First-principles data

| formula | space group | system | theory | remark | result | experiment |
|---|---|---|---|---|---|---|
| BrHORb2 | P2_1/m, monoclinic | +1% strain along the [001] axis, no transverse cell relaxation | rMS-RPBEl | - | computed band gap 3.94 eV | - |
| Al4Ge2LaPd | R-3m, rhombohedral | - | r2SCAN meta-GGA | - | lowest optical phonon at the zone centre (negative if imaginary) 69.09 cm⁻¹ | - |
| L10 MnPt | - | biaxial ε∥ = +2.25%, (110) plane | HSEsol | - | computed band gap 0.00 eV | unstrained MnPt (P4/mmm): band gap = 0 eV (metallic, no gap) |
| SrCaAuGa | R3m | - | SevenNet-l3i5 (machine-learned potential) | - | elastic constant C44 4.64 GPa; Poisson's ratio (Hill average) 0.350; longitudinal speed of sound in a polycrystal 2.940 km/s; transverse speed of sound in a polycrystal 1.414 km/s; elastic Debye temperature 145.4 K | - |
| Au2BaGa2 | I4/mmm, tetragonal | under uniaxial strain of +1.5% in the [001] direction | HSE12 | - | density of states within about 0.2 eV of the Fermi level 0.428 states/eV per atom; energy relative to the unstrained cell 0.631 meV/atom; uniaxial stress, positive in tension 0.542 GPa | - |
| C3Nb2W | Cm, monoclinic | - | PET-MAD-S 1.6 (machine-learned potential) | - | shear modulus (Hill average) 125.8 GPa; Young's modulus (Hill average) 324.5 GPa; Poisson's ratio (Hill average) 0.289; longitudinal speed of sound in a polycrystal 6.532 km/s; transverse speed of sound in a polycrystal 3.556 km/s; elastic Debye temperature 526.5 K | - |
| HfPd5 | Cmmm, orthorhombic | - | r2SCAN meta-GGA | - | energy of formation -0.65 eV/atom | - |
| CdH4MgO4 | P1, triclinic | - | GGA-PBEsol | - | volume 8.8 Å³/atom | - |
| PRbSn | P3m1, trigonal | - | PET-OMat-S (machine-learned potential) | - | shear modulus (Hill average) 14.89 GPa; Young's modulus (Hill average) 37.51 GPa; elastic constant C11 57.21 GPa; elastic constant C12 17.89 GPa; elastic constant C13 11.75 GPa; elastic constant C33 41.44 GPa | - |
| BCTaV | P-6m2, hexagonal | - | HSE06 hybrid DFT | doubtful: it includes the strain energy of another functional's geometry | energy of formation -0.26 eV/atom | - |
| Ba3NbO8Ta | R3m, rhombohedral | - | HISS | - | computed band gap 6.88 eV | - |
| AlCo3GaSr | P6_3/mmc, hexagonal | - | vdW-DF-cx | - | net moment 0.30 μB/atom | - |
| Cs2MgC2O6 | R-3m | - | PBEsol0 | doubtful: it relaxed to a cell whose proportions differ from the given one's by over 8% | computed smallest direct gap 6.345 eV | - |
| PdY | Cmcm, orthorhombic | - | HSE03 | - | computed band gap 0.00 eV | - |
| Ba2HfO4 | I4/mmm, tetragonal | - | PET-MAD-S 1.6 (machine-learned potential) | - | mean lattice thermal conductivity at 300 K 4.662 W/(m K); mean lattice thermal conductivity at 300 K with a single isotope of each element 4.676 W/(m K) | - |
| wolframite-type MgMoO4 | - | external pressure of 4 GPa | GGA-PBEsol | - | computed smallest direct gap 2.642 eV | MgMoO4 (C2/m): optical gap = 4.97 eV (the energy at which the edge's Urbach tails converge, from 100 to 500 K, by optical absorption, on a single crystal) |